Compound, Symmetry, System, Method, Result, measured
WMoIrCo5, "Amm2, no. 38", -, DFT (r2SCAN), lattice constant a 4.173 Å; b-axis lattice constant 5.193 Å; unit cell dimension c 8.898 Å; volumetric mass density 13.20 g cm⁻³; average nearest-neighbour interatomic distance 2.512 Å; average distance between Co and its 12 nearest neighbours 2.569 Å, -
LiHg3, P63/mmc, "Ag substituting for Li, 1 in 6", DFT-LDA, lattice constant a 6.163 Å; unit cell dimension c 4.718 Å; average distance from the impurity site to the 12 nearest atoms 3.023 Å; relative change in volume per atom 0.421 %, -
Pt4Se7Te, -, "S_Se (site 4 of 7) in a sheet, site fraction 1/14", DFT (PBEsol), lattice constant a 3.751 Å; b-axis lattice constant 6.496 Å; thickness between the outermost atoms 7.753 Å; average distance from the impurity site to the 3 nearest atoms 2.406 Å; change in the in-plane area per atom -0.708 %, -
ZnO, "P4_2/mnm, no. 136", "P_O, site fraction 1/16", DFT (PBEsol), lattice constant a 5.562 Å; unit cell dimension c 3.294 Å; average distance from the impurity site to the 4 nearest atoms 2.251 Å; relative change in volume per atom 3.259 %, -
GeSi2N4, "P2_1/m, no. 11", -, DFT (PBEsol), lattice constant a 7.744 Å; b-axis lattice constant 2.966 Å; unit cell dimension c 7.775 Å; volumetric mass density 3.955 g cm⁻³; average nearest-neighbour interatomic distance 1.749 Å; conventional unit cell angle β 119.6 deg, -
NiCuAl, "Cm, no. 8", -, DFT (PBE), lattice constant a 10.72 Å; b-axis lattice constant 2.731 Å; unit cell dimension c 5.203 Å; volumetric mass density 6.684 g cm⁻³; average nearest-neighbour interatomic distance 2.483 Å; conventional unit cell angle β 103.3 deg, -
Sr4Bi3, "I-43d, no. 220", -, DFT-LDA, lattice constant a 9.908 Å, "a = 10.101 Å (single crystal, single-crystal X-ray diffraction)"
spinel ZnGa2O4, -, -, DFT (r2SCAN), lattice constant a 8.348 Å, a = 8.323 Å (spinel)
YSc2N3, "I4/mmm, no. 139", -, DFT (PBEsol), lattice constant a 3.271 Å; unit cell dimension c 13.78 Å; volumetric mass density 4.973 g cm⁻³; average nearest-neighbour interatomic distance 2.210 Å; min. internuclear distance 2.159 Å, -
CdZnSSe, "P3m1, no. 156", -, DFT (PBEsol), lattice constant a 4.047 Å; unit cell dimension c 6.649 Å, -
HfO2, "P4_2/nmc, no. 137", with -3% equibiaxial strain applied parallel to (001), DFT (PBE), lattice constant a 3.481 Å; unit cell dimension c 5.339 Å, -
BiNb2SbS4, P-3m1, "Cl substituting for S (site 2 of 2), 1 in 16", DFT (PBE), lattice constant a 3.379 Å; unit cell dimension c 17.62 Å; average distance from the impurity site to the 3 nearest atoms 2.549 Å; relative change in volume per atom 0.596 %, -
InAlPAs, "Pmm2, no. 25", "Pb_In, dopant: Pb, 25%", DFT (PBEsol), lattice constant a 4.078 Å; b-axis lattice constant 4.122 Å; unit cell dimension c 5.846 Å; average distance from the impurity site to the 4 nearest atoms 2.698 Å; relative change in volume per atom 2.413 %, -
Ga5Al2As7, "Cm, no. 8", "Zn_Ga (site 2 of 5), site fraction 1/15", DFT (PBEsol), lattice constant a 6.964 Å; b-axis lattice constant 4.019 Å; unit cell dimension c 23.04 Å; average distance from the impurity site to the 4 nearest atoms 2.429 Å; relative change in volume per atom -0.278 %, -
Li4RhH4, "I4/m, no. 87", "Ir_Rh, site fraction 1/4", DFT (PBEsol), lattice constant a 6.219 Å; unit cell dimension c 4.042 Å; average distance from the impurity site to the 4 nearest atoms 1.698 Å; relative change in volume per atom 0.400 %, -
TiMoS4, "P-6m2, no. 187", "Cl_S (next to 3 Mo), dopant: Cl, 25%", r2SCAN+D3(BJ), lattice constant a 3.243 Å; unit cell dimension c 12.28 Å; average distance from the impurity site to the 3 nearest atoms 2.559 Å; relative change in volume per atom 1.162 %, -
ilmenite-type CoTiO3, -, -, DFT (PBE), lattice constant a 5.062 Å; unit cell dimension c 14.00 Å; volumetric mass density 4.965 g cm⁻³; average nearest-neighbour interatomic distance 1.917 Å; average distance between Ti and its 6 nearest neighbours 1.998 Å, "a = 5.044, c = 13.961 Å (ilmenite), density = 4.986 g/cm³ (ilmenite type, 298 K, X-ray diffraction)"
BaSrTi2O6, "R3m, no. 160", -, DFT (PBEsol), lattice constant a 5.578 Å; unit cell dimension c 13.70 Å; volumetric mass density 5.624 g cm⁻³; average nearest-neighbour interatomic distance 2.059 Å; average distance between Ti and its 6 nearest neighbours 1.977 Å, -
Zr2N, "P4_2/mnm, no. 136", -, DFT (PBEsol), lattice constant a 5.371 Å; unit cell dimension c 3.276 Å, -
ZrTiSe2Te2, "Pm, no. 6", "As_Se (next to 2 Ti and 1 Zr), site fraction 1/8", PBE+D3(BJ), lattice constant a 6.209 Å; b-axis lattice constant 3.685 Å; unit cell dimension c 6.379 Å; average distance from the impurity site to the 3 nearest atoms 2.556 Å; relative change in volume per atom -0.839 %, -
CdZn3S3Te, "P3m1, no. 156", "Cl_Te, site fraction 1/4", DFT (r2SCAN), lattice constant a 4.010 Å; unit cell dimension c 13.37 Å; average distance from the impurity site to the 4 nearest atoms 2.704 Å; relative change in volume per atom 0.324 %, -
Cu2InGaSe4, I-4, "Mg substituting for Cu (site 1 of 2), 1 in 8", DFT (PBEsol), lattice constant a 5.713 Å; unit cell dimension c 11.43 Å; average distance from the impurity site to the 4 nearest atoms 2.570 Å; relative change in volume per atom 2.695 %, -
Sc3Al2N5, "Immm, no. 71", -, DFT (PBEsol), lattice constant a 3.034 Å; b-axis lattice constant 4.389 Å; unit cell dimension c 15.16 Å; volumetric mass density 4.258 g cm⁻³; average nearest-neighbour interatomic distance 2.106 Å; min. internuclear distance 2.033 Å, -
demicheleite-(Br) (BiSBr), Pnma, -, PBE+D3(BJ), lattice constant a 8.157 Å; b-axis lattice constant 4.053 Å; unit cell dimension c 9.719 Å, "a = 8.155, b = 4.064, c = 9.86 Å (powder X-ray diffraction, on the paper's own axes)"
ZrHfO4, "P-4m2, no. 115", "In_Hf, site fraction 1/4", DFT (PBEsol), lattice constant a 3.604 Å; unit cell dimension c 5.142 Å; average distance from the impurity site to the 4 nearest atoms 2.116 Å; relative change in volume per atom 1.758 %, -
Sc2InN3, "P-3m1, no. 164", "C_N (next to 3 In and 3 Sc), site fraction 1/12", DFT (PBE), lattice constant a 3.260 Å; unit cell dimension c 7.893 Å; average distance from the impurity site to the 6 nearest atoms 2.298 Å; relative change in volume per atom 0.973 %, -
Ge6Si, P-1, "Ga substituting for Ge (site 1 of 6), 1 in 24", DFT (PBE), lattice constant a 4.022 Å; b-axis lattice constant 9.073 Å; unit cell dimension c 9.890 Å; average distance from the impurity site to the 4 nearest atoms 2.460 Å; relative change in volume per atom 0.064 %, -
InGaAl2N4, "R3m, no. 160", "Sc_In, site fraction 1/4", DFT (PBE), lattice constant a 3.230 Å; unit cell dimension c 32.16 Å; average distance from the impurity site to the 4 nearest atoms 2.062 Å; relative change in volume per atom -0.851 %, -
Cu2O, "Pn-3m, no. 224", -, DFT (PBEsol), lattice constant a 4.219 Å; volumetric mass density 6.327 g cm⁻³; average nearest-neighbour interatomic distance 1.827 Å; min. internuclear distance 1.827 Å, "a = 4.27 Å (cuprite), density = 6.1 g/cm³"
B2Al3P4As, "R3m, no. 160", "Ge_P (site 2 of 4), site fraction 1/16", DFT (r2SCAN), lattice constant a 3.626 Å; unit cell dimension c 46.02 Å; average distance from the impurity site to the 4 nearest atoms 2.281 Å; relative change in volume per atom 0.172 %, -
ZrMoS4, "P-6m2, no. 187", -, PBE+D3(BJ), lattice constant a 3.336 Å; unit cell dimension c 12.02 Å, -
InGaSTe, Pmn21, -, DFT (PBEsol), lattice constant a 4.076 Å; b-axis lattice constant 10.64 Å; unit cell dimension c 4.619 Å; volumetric mass density 5.703 g cm⁻³; average nearest-neighbour interatomic distance 2.590 Å; min. internuclear distance 2.522 Å, -